CaNi2Cu (R-3m, No. 166) was studied in r2SCAN meta-GGA (remark: metallic, and in good metals electrons carry most of the heat), where its bulk over shear modulus equals 2.31, its longitudinal sound speed equals 5.24 km/s, its transverse sound speed equals 2.74 km/s, its mean sound speed equals 3.07 km/s, its Debye temperature equals 374 K and its minimum lattice thermal conductivity equals 1.0 W/(m K).
Within r2SCAN meta-GGA, BaGeO2(OH)2 (Cc, No. 9) is found to have a nearest neighbours (O–H) of 1.02 Å, a nearest neighbours (Ge–O) of 1.73 Å and a nearest neighbours (Ba–O) of 2.65 Å.
K3LuV2O8 (P21/m) was studied in r2SCAN meta-GGA, where its electron density of states mass equals 5.6 m_e, its effective density of conduction states at 300 K equals 3.4e+20 per cm³, its distance to the next conduction band equals 0.02 eV, its hole mass equals 15 m_e, its hole density of states mass equals 14 m_e and its effective density of valence states at 300 K equals 1.3e+21 per cm³.
Within r2SCAN+U, FeWO4 (iron(II) tungstate) (Cmmm, No. 65) is found to have a mean Bader charge (Fe) of 1.99 e, a mean Bader charge (W) of 2.91 e and a mean Bader charge (O) of -1.23 e.
Within r2SCAN meta-GGA, Sc6CuSb2 (P-62m) is found to have a log moment slope with log volume of 0.65 and a hydrostatic bulk modulus of 74.8 GPa.
NbSeS (P-6m2) was studied in r2SCAN+rVV10, where its field gradient Vzz (Se) equals -5.09 ×10²¹ V/m², its field gradient's asymmetry (Se) equals 0.00, its field gradient Vzz (S) equals -3.62 ×10²¹ V/m², its field gradient's asymmetry (S) equals 0.00, its quadrupole coupling size (S) equals 6.07 MHz and its highest NQR line (S) equals 3.04 MHz.
Within r2SCAN meta-GGA, the Mössbauer signal from 119Sn nuclei in Mg4Ag5Sn (P4/mmm, No. 123) is found to have an isomer shift against CaSnO3 or SnO2 (Sn) of 2.55 mm/s, a quadrupole splitting (Sn) of 0.52 mm/s, a field gradient Vzz (Sn) of -6.23 ×10²¹ V/m² and a field gradient's asymmetry (Sn) of 0.00.
Within r2SCAN+rVV10, La4Cu3Sb8 (I-42m) is found to have a permittivity at 633 nm (ε1) of 6.0 and a permittivity at 633 nm (ε2) of 12.
Within r2SCAN+rVV10, Rb3Y3HfS8 (R-3m, No. 166) is found to have a mean Bader basin volume (Rb) of 27.4 Å³, a mean Bader basin volume (Y) of 14.4 Å³, a mean Bader basin volume (Hf) of 12.5 Å³ and a mean Bader basin volume (S) of 32.9 Å³.
gamma-germanium monoselenide was studied in r2SCAN+rVV10, where its hydrostatic bulk modulus equals 24.6 GPa. Measurements on GeSe (Pnma) find a bulk modulus of 37.9 GPa.
SrBiO3 (R-3, No. 148) was studied in r2SCAN meta-GGA, where its energy above hull equals 23 meV/atom, its cohesive energy equals 4.49 eV/atom, its density equals 7.30 g/cm³ and its formation energy with spin-orbit coupling equals -1.875 eV/atom.
Within r2SCAN meta-GGA, CaIn2ZrO6 (R3, No. 146) is found to have an energy of formation of -2.66 eV per atom.
LaAg2Au4 (I4/mmm, No. 139) was studied in r2SCAN meta-GGA, where its nearest neighbours (Ag–Ag) equals 2.70 Å, its nearest neighbours (Au–Au) equals 2.83 Å and its nearest neighbours (La–Au) equals 3.11 Å.
Within r2SCAN meta-GGA, Pt5CdP (P4/mmm, No. 123) is found to have an energy of formation of -0.41 eV per atom.
BaIrAl2 (R-3m, No. 166) was studied in r2SCAN meta-GGA, where its interband ε2 (3 eV) equals 5.6 and its interband ε2 (5 eV) equals 5.8.
Within r2SCAN+U+rVV10, Mn(SO4)2·2H2O (P-1, No. 2) is found to have a magnetisation of 0.21 T.